Computed values

We ran HSE06@PBE on rock-salt sodium bromide and found that its calculated smallest direct gap is 5.168 eV. When NaBr (Fm-3m) is measured, the band gap is 7.5 eV (NaCl structure). When a neutral Al-on-As antisite defect in AlAs (aluminum arsenide) (32-atom cell) is calculated with GGA-PBE, the mean outward shift of the defect site's first shell of neighbours is 0.097 Å and the largest shift of a host atom is 0.097 Å. We ran GGA-PBE on InGaS$_3$ (R3c) and found that its lattice constant a is 6.442 Å and its lattice constant c is 17.30 Å. When PtTe (R-3m) is calculated with PET-MAD-S 1.6 (machine-learned potential), the volume is 23.6 Å³/atom. Experiment gives PtTe (R-3m) a volume of 22.65 Å³/atom (diffraction). We ran RPBE on Fe$_2$CoNi (Pmmm) and found that its density of states within about 0.2 eV of the Fermi level is 0.991 states/eV per atom, its spin polarisation near the Fermi level is -69.55 % and its largest spin moment on one atom is 2.701 μB. When the (110) face of Ta$_2$N (ditantalum nitride) (I4$_1$/amd) (6.2 Å film) is calculated with optB86b-vdW, the density of states within about 0.2 eV of the Fermi level is 0.840 states/eV per atom. When C$_3$Si$_5$ (R3m) is calculated with MACE-MPA-0 (machine-learned potential), the volume is 12.2 Å³/atom. When a neutral native Ge interstitial in Ge$_3$C (P3m1) (32-atom cell) is calculated with GGA-PBE, the density of states within about 0.4 eV of the Fermi level is 0.204 states/eV per atom. When zinc-blende tantalum carbide is calculated with r²SCAN, the density of states within about 0.2 eV of the Fermi level is 0.320 states/eV per atom and the mean Fermi velocity is 7.598 10⁵ m/s. We ran GGA-PBE on Zn6SSe5 (Cm) and found that its shortest distance between two atoms is 2.378 Å. We ran GGA-PBEsol on ordered Sn$_{0.5}$Si$_{0.5}$O$_2$ (C222$_1$) (remark: without LO-TO splitting) and found that its highest zone-center phonon frequency is 1036 cm-1. We ran GGA-PBE on the (110) face of In$_2$Si$_2$O$_7$ (indium disilicate) (C2/m) (15.6 Å film) (remark: doubtful: it includes the strain energy of another functional's geometry) and found that its surface energy is 0.70 J/m2. We ran GGA-PBE on LuTe$_2$ (P4/nmm) (remark: doubtful) and found that its density of states within about 0.4 eV of the Fermi level is 0.140 states/eV per atom. We ran HSE06 on the (11$\bar{2}$0) Sn$_2$GeSTe$_2$ surface (P3m1) (4.2 Å film) and found that its calculated smallest direct gap is 1.662 eV. We ran GGA-PBEsol on RbBF$_4$ (rubidium tetrafluoroborate) (Cmcm) and found that its volume is 18.2 Å³/atom. Experimentally, RbBF4 (Pnma) has a volume of 15.61 Å³/atom (diffraction). We ran LDA on a neutral O monovacancy in ordered Mg$_{0.5}$Zn$_{0.5}$O (R$\bar{3}$m) (28-atom cell, from the pure elements) and found that its formation energy is 5.77 eV.